First-principles data

Cu3As in P63/mmc / r2SCAN+rVV10 / average volume per atom: 12.7 Å³ per atom [observed: Cu3As (P-3c1): volume 13.48 Å³/atom (diffraction)]
La4O4SeS2 in Amm2 / evGW0 / calculated E_gap: 4.04 eV
Fe₃Co₂Si₅ in P2₁2₁2₁ / DFT-r2SCAN / largest local moment: 1.18 Bohr magnetons / magnetization: 0.35 T / magnitude of the spin polarisation P at the Fermi energy: 39 % / min(E_non-FM) − EFM: 5 meV per magnetic atom [observed: Co0.4Fe0.6Si (alloy, P213): saturation moment per atom 0.105 μB]
Ni₇Si₂ in P-31m / DFT-r2SCAN / magnetic moment: 0.15 μB/atom
BaLa₅Al₂O₂ in P4/mmm / r2SCAN+rVV10 / ρ: 5.82 g cm⁻³ / energy relative to the most stable decomposition products: 54 meV per atom / cohesive energy per atom: 5.07 eV per atom / total density of states (TDOS) at EF: 0.48 per eV per atom
LiAc₂NbO₆ in P2₁/c / DFT-r2SCAN / magnetic moment: 0.00 μB/atom
KHf₂(AsO₄)₃ in R-3c / DFT-HSE06 / calculated minimum direct band gap: 6.28 eV / calculated Eg (with SOC): 6.28 eV
HfGa2Al in I4/mmm, (112) surface / DFT-r2SCAN / vacuum work function: 4.00 eV
NaAc₅Se₈ in I-4 / r2SCAN+rVV10 / ρ: 7.32 g cm⁻³ / energy relative to the most stable decomposition products: -29 meV per atom / cohesive energy per atom: 5.30 eV per atom
Li2Zr3N4 in P63mc, (0001) surface / DFT-r2SCAN / surface formation energy: 0.20 J m-2
ZrNbRu₂ in Fm-3m / DFT-r2SCAN / weighted surface energy of the Wulff shape: 1.97 J m-2 / Wulff shape flatness: 1 / elongation of the equilibrium crystal habit: 1 / sphericity of the equilibrium crystal shape: 0.93 / energy of formation of a 5 nm nanocrystal: -0.191 eV per atom
TaV₂C₂As₂ in P-3m1 / DFT-PBEsol / ρ: 8.52 g cm⁻³ / energy relative to the most stable decomposition products: 125 meV per atom / total density of states (TDOS) at EF: 0.56 per eV per atom